Within r2SCAN meta-GGA, PtK₂S₂ (Immm, No. 71) (under biaxial strain of +3% in the (010) plane) is found to have a length of lattice vector a of 3.725 Å, a b lattice parameter of 6.962 Å, a cell parameter along the c axis of 9.684 Å, a volumetric mass density of 4.461 g/cm3, a mean nearest-neighbour (NN) spacing of 2.757 Å and a minimum distance from K to its nearest neighbors of 3.298 Å. In experiments on PtK2S2 (Immm), a = 3.59, b = 7.08, c = 9.37 Å (diffraction, on the paper's own axes).
Within r2SCAN meta-GGA, RhPdCuAl (F-43m) (at 12 GPa) is found to have a length of lattice vector a of 5.850 Å, a volumetric mass density of 9.948 g/cm3, a mean nearest-neighbour (NN) spacing of 2.533 Å, a minimum distance from Cu to its nearest neighbors of 2.533 Å, a largest Cu–ligand distance in the first coordination shell of 2.533 Å and a dilatation ΔV/V of -5.247 %.
Within r2SCAN meta-GGA, CaYAu2Li2 (Cm) is found to have a length of lattice vector a of 8.834 Å, a b lattice parameter of 7.527 Å, a cell parameter along the c axis of 4.438 Å, a volumetric mass density of 7.017 g/cm3, a mean nearest-neighbour (NN) spacing of 2.761 Å and a mean Ca–neighbor distance (12 nearest neighbors) of 3.209 Å.
Within r2SCAN meta-GGA, Ruddlesden–Popper Ta₂SrK₂O₇ (pressure: 3 GPa) is found to have a length of lattice vector a of 3.956 Å, a cell parameter along the c axis of 21.46 Å, a volumetric mass density of 6.326 g/cm3, a mean nearest-neighbour (NN) spacing of 2.120 Å, a minimum distance from K to its nearest neighbors of 2.631 Å and a largest K–ligand distance in the first coordination shell of 3.000 Å. In experiments on Ta2SrK2O7 (I4/mmm) at ambient pressure, a = 3.986, c = 21.785 Å (diffraction).
Within HSE06 hybrid DFT, Ga₃In₂P₂As₃ (Imm2, No. 44) (under biaxial strain of -2% in the (001) plane) is found to have a length of lattice vector a of 3.977 Å, a b lattice parameter of 3.996 Å, a cell parameter along the c axis of 29.52 Å, a volumetric mass density of 5.137 g/cm3, a mean nearest-neighbour (NN) spacing of 2.441 Å and a minimum distance from Ga to its nearest neighbors of 2.389 Å.
Within r²SCAN+D3(BJ), ZrAl₂N₂ (C2/m, No. 12) is found to have a length of lattice vector a of 5.148 Å, a b lattice parameter of 2.977 Å, a cell parameter along the c axis of 7.684 Å, a volumetric mass density of 5.011 g/cm3, a mean nearest-neighbour (NN) spacing of 2.028 Å and a mean Zr–neighbor distance (6 nearest neighbors) of 2.382 Å.
Within HSE06 hybrid DFT, Cu2ZnSiS4 (Pc) is found to have a length of lattice vector a of 6.147 Å, a b lattice parameter of 6.415 Å, a cell parameter along the c axis of 9.652 Å, a volumetric mass density of 3.944 g/cm3, a mean nearest-neighbour (NN) spacing of 2.207 Å and a conventional unit-cell parameter β of 129.5 °. When it is measured, a = 6.134 Å (synchrotron powder X-ray diffraction, on the paper's own axes). When Cu2ZnSiS4 (α, orthorhombic) is measured, the density is 3.94 g/cm³ (experimental density).
Cs2CuAuO4 (Amm2) was studied in HSE06 hybrid DFT (remark: doubtful: two programs disagree under PBEsol), where its length of lattice vector a equals 5.740 Å and its b lattice parameter equals 5.331 Å.
Within r2SCAN meta-GGA, Y2Ir2In (Immm) (-3% biaxial strain in the (100) plane) is found to have a length of lattice vector a of 4.515 Å, a b lattice parameter of 5.716 Å, a cell parameter along the c axis of 8.071 Å, a volumetric mass density of 10.80 g/cm3, a mean nearest-neighbour (NN) spacing of 2.712 Å and a minimum distance from Ir to its nearest neighbors of 2.538 Å.
Within r2SCAN meta-GGA, wurtzite indium monoarsenide (P6₃mc, No. 186) (uniaxial strain ∥ [11-20]: -1%) is found to have a length of lattice vector a of 4.312 Å, a cell parameter along the c axis of 7.094 Å, a volumetric mass density of 5.555 g/cm3, a mean nearest-neighbour (NN) spacing of 2.636 Å, a minimum distance from As to its nearest neighbors of 2.636 Å and a largest As–ligand distance in the first coordination shell of 2.650 Å. As measured, unstrained InAs (F-43m) has a density of 5.655 g/cm³ (single crystal, 293 K). As measured, unstrained InAs (wurtzite, P63mc) has a = 4.274 Å.
AgAu₅ (P-6m2, No. 187) was studied in r2SCAN meta-GGA, where its length of lattice vector a equals 2.888 Å, its cell parameter along the c axis equals 14.52 Å, its volumetric mass density equals 17.29 g/cm3 and its mean nearest-neighbour (NN) spacing equals 2.888 Å.
Within r2SCAN meta-GGA, Co₄CuFeSc₂C₂ (I4/mmm, No. 139) (pressure: 2 GPa) is found to have a length of lattice vector a of 5.321 Å, a cell parameter along the c axis of 7.725 Å, a volumetric mass density of 7.122 g/cm3, a mean nearest-neighbour (NN) spacing of 2.047 Å, a minimum distance from Sc to its nearest neighbors of 2.661 Å and a largest Sc–ligand distance in the first coordination shell of 2.696 Å.
Within r2SCAN meta-GGA, ordered Sn₀.₂₅Si₀.₇₅ (R-3m, No. 166) (under biaxial strain of -3% in the (0001) plane) is found to have a length of lattice vector a of 3.925 Å, a cell parameter along the c axis of 40.39 Å, a volumetric mass density of 3.753 g/cm3, a mean nearest-neighbour (NN) spacing of 2.390 Å, a minimum distance from Si to its nearest neighbors of 2.339 Å and a largest Si–ligand distance in the first coordination shell of 2.596 Å.
Within DFT (PBEsol), Ca₂PI (R-3m, No. 166) is found to have a length of lattice vector a of 4.243 Å, a cell parameter along the c axis of 21.96 Å, a volumetric mass density of 3.463 g/cm3 and a mean nearest-neighbour (NN) spacing of 2.949 Å. In experiments on it, a = 4.31 Å.
Within r2SCAN meta-GGA, VHfGe (P4/nmm, No. 129) is found to have a length of lattice vector a of 3.683 Å, a cell parameter along the c axis of 7.254 Å, a volumetric mass density of 10.20 g/cm3, a mean nearest-neighbour (NN) spacing of 2.629 Å and a mean Hf–neighbor distance (5 nearest neighbors) of 2.749 Å.
Ba₄O₃ (P-43m, No. 215) was studied in HSE06 hybrid DFT, where its length of lattice vector a equals 6.050 Å, its volumetric mass density equals 4.479 g/cm3, its mean nearest-neighbour (NN) spacing equals 2.564 Å and its mean Ba–neighbor distance (3 nearest neighbors) equals 2.564 Å.